CsPbI3 (Pnma): theory against experiment

Formation energy
- calculated, DFT-LDA: -1.337 eV/atom
- calculated, PW91: -1.374 eV/atom
- calculated, PET-OMAD-S+D3(BJ) (machine-learned potential): -1.34 eV/atom
- calculated, HSE06+D3: -1.152 eV/atom
- experiment: -538.9 kJ/mol, or -1.117 eV/atom (formation enthalpy, solution calorimetry in DMSO)

Volume
- calculated, PET-OMAD-S+D3(BJ) (machine-learned potential): 40.18 Å³/atom
- calculated, HSE06+D3: 42.7 Å³/atom
- calculated, PW91: 47.32 Å³/atom
- calculated, DFT-LDA: 41.19 Å³/atom
- experiment: 44.39 Å³/atom (293 K, diffraction)
- experiment: 44.51 Å³/atom (295 K, diffraction)